DFT results

1. alpha-GeSe, atomically thin sheet, 1 layer: HSE06@PBE computed band gap 1.67 eV; vs expt.: GeSe (Pnma): band gap 1.26 eV (nanostructure, 4 layers, diffuse reflectance)
2. NiCoB₂ in P2₁/m: PET-OMat-S (machine-learned potential) formation energy -0.30 eV per atom
3. Pb₃Se₂Te in C2/m, As-on-Se substitution (As_Se) (site 2 of 2), 12.5% As: DFT (r2SCAN) computed widest gap near the Fermi level 0.623 eV, computed gap between filled and empty levels 0.000 eV
4. (100)-oriented Nb₃B₂ surface in P4/mbm, 12.3 Å film: DFT (LDA) work function 4.17 eV; vs expt.: Nb3B2 (P4/mbm): work function 3.37 eV (298 K)
5. hcp Ni in P63/mmc, (0001) surface, 10.0 Å film: EAM (force field) surface energy 1.75 J/m²; vs expt.: Ni (fcc, Fm-3m): mean surface energy 2.27 J/m² (value for 0 K)
6. FeB-type HfSi: DFT-PBEsol lattice constant a 6.826 Å, lattice constant b 3.759 Å, lattice constant c 5.201 Å, density 10.28 g/cm³, mean distance to the nearest neighbour 2.568 Å, shortest distance between two atoms 2.450 Å; vs expt.: a = 6.889, b = 3.772, c = 5.223 Å (diffraction, on the paper's own axes), density 10.28 g/cm³ (X-ray)
7. ilmenite-type NaNbO₃: MACE-MPA-0 (machine-learned potential) formation energy -2.59 eV per atom; vs expt.: NaNbO3 (orthorhombic perovskite, Pbcm): formation enthalpy -1299 kJ/mol (powder, 298 K, oxide melt solution calorimetry with thermochemical cycle)
8. GaAlPSb in R3m, neutral Sb antisite on the Al site (Sb_Al), 28-atom cell, from the pure elements: DFT-PBEsol formation energy 2.00 eV